compound  symmetry  case  observed  functional  volume [A^3/atom]
RuLaSr$_2$O$_6$  R-3, no. 148  (11-20) in-plane biaxial strain of +1.5%  -  DFT-PBE  15
HfZrPbBaO$_6$  P4mm, no. 99  -  -  SevenNet-0 (machine-learned potential)  15
SrLi$_4$Se$_2$Br$_2$  P4/mmm, no. 123  uniaxially strained by +0.75% along [110]  -  DFT-PBE  26
Ca$_2$Ge  P6$_3$/mmc, no. 194  -  Ca2Ge (P63mc): volume = 31.39 Å³/atom (diffraction)  DFT-PBE  27